DFT-r2SCAN gives the (101) surface of V5MnRu4 (P4/mmm) (11.5 Å film) a theoretical band gap of 0.00 eV.
DFT-r2SCAN gives orthorhombic Ga2AlP2Sb (010) (Imm2, No. 44) (12.0 Å thick film) a theoretical band gap of 0.57 eV.
DFT-PBEsol gives tetragonal ordered CdS0.5Se0.5 (110) (I4_1/amd, No. 141) (3.9 Å thick film) a theoretical band gap of 0.97 eV.
DFT-HSE06 gives a (100)-oriented film of intermetallic Au4Cu5Zn (roughly 13 angstroms thick, using the ordered phase's crystallographic axes) a theoretical band gap of 0.00 eV.
vdW-DF3-opt2 predicts that cubic Al4P3N (Pm-3m, No. 221) has a theoretical band gap of 0.00 eV.
DFT-HSE06 predicts that rhombohedral ordered PbSe0.5Te0.5 (11-20) (R3m, No. 160) (8.7 Å thick film) has a theoretical band gap of 1.88 eV. Experimentally, bulk PbSe0.5Te0.5 (alloy, Fm-3m) has a band gap of 0.3 eV (300 K, optical gap).
DFT-HSE06 gives a (100)-oriented film of Au2Cu8Si (gold copper silicide) (ca. 13 Å thick, in the ordered crystal's own setting, outermost Au sites occupied by Pt) a theoretical band gap of 0.00 eV.
DFT-HSE06 gives tetragonal intermetallic IrCo4 (101) (I4/mmm, No. 139) (7.6 Å thick film) a theoretical band gap of 0.00 eV.